PBEsol gives O4S3SeTh4 [I4mm, no. 107] a volume of 17.6 Å³ per atom.

r2SCAN gives GeLu2O7Si [Cm, no. 8] a volume of 13.1 Å³ per atom.

PBEsol predicts that AsLi3 [Pm-3m, no. 221] has a volume of 15.2 Å³ per atom. When AsLi3 (P63/mmc) is measured, the volume is 16.27 Å³/atom (diffraction).

PBEsol predicts that GeNiPdSi [Pmc2_1, no. 26] has a volume of 13.8 Å³ per atom.

MACE-MPA-0 (machine-learned potential) gives CoFe2Ni [P4/mmm, no. 123] a volume of 11.7 Å³ per atom.

SevenNet-0 (machine-learned potential) gives ordered Na0.5Li0.5TaO3 [R3, no. 146] a volume of 11.7 Å³ per atom.

PBE+D3(BJ) predicts that 3R-NbS2 has a volume of 18.5 Å³ per atom.

r2SCAN predicts that corundum-type In2O3 has a volume of 12.8 Å³ per atom. Experiment gives it a volume of 12.61 Å³/atom (diffraction).